Simulation summary

PBEsol+DMFT predicts that TaNb$_{5}$ in C2/m has a largest lasting moment of a d shell in the paramagnet of 0.151 μB, a largest instantaneous moment of a d shell of 1.744 μB and a mass enhancement of the quasiparticles of 1.100.
DFT (LDA) predicts that Rb4RuO4 in C2/m has a largest spin moment on one atom of 1.229 μB.
hybrid DFT (HSE06) predicts that AgLi$_{3}$Cl$_{4}$ in I-42m has a volume of 22 Å³ per atom.
DFT (PBEsol) gives Hf2CoP in Amm2 a density of 11.87 g/cm³, a mean distance to the nearest neighbour of 2.470 Å, a lattice constant a of 3.651 Å, a lattice constant b of 3.546 Å, a lattice constant c of 9.661 Å and a mean distance from the Hf site to its first shell of neighbours of 2.810 Å.
evGW0@r²SCAN gives AlIn$_{5}$P$_{4}$As$_{2}$ in P3m1 (+0.8% biaxial strain parallel to (0001)) a calculated band gap of 1.2 eV.
hybrid DFT (HSE06) predicts that BiZnS$_{2}$I in C2/m has a calculated smallest direct gap of 2.796 eV.
DFT (LDA) predicts that Li12SbAs3 in Pm-3m (remark: doubtful: it includes the strain energy of another functional's geometry) has an energy of mixing from Li3Sb and Li3As in the Fm-3m structure of 9.065 meV/atom.
DFT (r2SCAN) gives Ga$_{2}$InSi in Pmmm a volume of 20 Å³ per atom.
DFT (PBEsol) predicts that Al$_{3}$Ag in Pmmm has a volume of 16 Å³ per atom.
DFT (PBEsol) gives Pt10PbGe in P-1 a lowest optical phonon at the zone centre (negative if imaginary) of 46.35 cm⁻¹.
DFT (r2SCAN) gives alpha-IrV (uniaxial ε_[100] = -1.5%, ε$_{⊥}$ = 0) a lowest optical phonon at the zone centre (negative if imaginary) of 123.8 cm⁻¹.
hybrid DFT (HSE06) gives strontium titanate in R-3c a calculated band gap of 3.4 eV. In experiments on SrTiO3 (Pm-3m), the band gap is 3.2 eV (298 K).
DFT (PBEsol) gives CuTiGeSi in P4/nmm a phonon-limited resistivity at 300 K of 23 μΩ cm.
SevenNet-l3i5 (machine-learned potential) gives La2PtPdP2 in P-6m2 a volume of 21 Å³ per atom.
HISS predicts that Al$_{3}$ZnBa in I4mm has a lowest optical phonon at the zone centre (negative if imaginary) of 108.4 cm⁻¹.
DFT (PBEsol) gives indium in Cmcm (remark: doubtful: the k-mesh, or the interpolation on it, may be too coarse) a density of states within about 0.2 eV of the Fermi level of 0.469 states/eV per atom.
hybrid DFT (HSE06) predicts that HgCa$_{2}$NAs in P4/mmm has a density of states within about 0.2 eV of the Fermi level of 0.108 states/eV per atom, a shear modulus (Hill average) of 43.85 GPa, a Young's modulus (Hill average) of 108.9 GPa, an elastic constant C11 of 129.3 GPa, an elastic constant C12 of 27.83 GPa and an elastic constant C13 of 45.75 GPa.
DFT (r2SCAN) gives delafossite CoPtO$_{2}$ ([0001], [11-20] shear strain component = +2.25%) a mean distance to the nearest neighbour of 1.918 Å, a shortest distance from Co to its first shell of neighbours of 1.890 Å and a longest distance from Co to its first shell of neighbours of 1.899 Å.
MACE-MPA-0 (machine-learned potential) predicts that indium arsenate in I4$_{1}$/a has a shear modulus (Hill average) of 46.60 GPa, a Young's modulus (Hill average) of 126.0 GPa, an elastic constant C11 of 278.6 GPa, an elastic constant C12 of 132.7 GPa, an elastic constant C13 of 100.3 GPa and an elastic constant C33 of 144.8 GPa.
hybrid DFT (HSE06) gives wurtz-kesterite ZnAg$_{2}$SiS$_{4}$ ((010)-plane biaxial strain: +3%, cell clamped out of plane) a calculated smallest direct gap of 2.846 eV, an energy relative to the unstrained cell of 15.75 meV/atom and a mean in-plane stress, positive in tension of 3.642 GPa. Experiment gives unstrained ZnAg2SiS4 (monoclinic, Pc) a band gap of 3.28 eV (direct).
hybrid DFT (HSE06) gives potassium tetrachloroplatinate in P4/mmm a calculated band gap of 3.3 eV.
r²SCAN+D4 predicts that InAl$_{3}$S$_{6}$ in Cm has a static dielectric constant of 7.
hybrid DFT (HSE06) predicts that InCuNiPd in P-1 has a volume of 14 Å³ per atom.
DFT (r2SCAN) predicts that Au$_{2}$HPS$_{4}$ in P1 has a volume of 24 Å³ per atom.
DFT (LDA) predicts that MgZrIrAl in F-43m has a hole mass (harmonic mean over directions) of 0.609 m_e, a shear modulus (Hill average) of 66.56 GPa, a Young's modulus (Hill average) of 175.1 GPa, an elastic constant C11 of 202.8 GPa and an elastic constant C12 of 135.9 GPa.
DFT (LDA) gives Pt$_{8}$Re in I4/mmm (remark: doubtful: it includes the strain energy of another functional's geometry) a formation energy of 0.0 eV per atom.
QSGW gives ilmenite-type ZnGeO3 in R-3 a calculated smallest direct gap of 6.246 eV.
r²SCAN+rVV10 predicts that silicon phosphide in P-3m1 (-2% biaxial strain parallel to (0001)) has a volume of 20 Å³ per atom. Experiment gives unstrained SiP (Cmc21) a volume of 20.64 Å³/atom (293 K, diffraction).
N12 gives InPS$_{3}$Se in P1 (+3% axial strain in the [001] direction) a volume of 26 Å³ per atom.
DFT (PBEsol) gives Sn$_{3}$Ge$_{5}$ in P-43m a density of states within about 0.2 eV of the Fermi level of 0.080 states/eV per atom.
LAK gives Hf$_{3}$GeSn$_{2}$ in P3m1 (remark: doubtful: it includes the strain energy of another functional's geometry) a formation energy of 0.2 eV per atom.
DFT (PBEsol) predicts that Rb3Cr3Se5S in Cm has a hole mass (harmonic mean over directions) of 1.814 m_e, a shear modulus (Hill average) of 29.16 GPa, a Young's modulus (Hill average) of 73.30 GPa, a highest zone-centre vibration of the computed cell of 276.3 cm⁻¹, a largest spin moment on one atom of 2.915 μB and an energy of mixing from RbCrSe2 and RbCrS2 in the R3m structure of 2.424 meV/atom.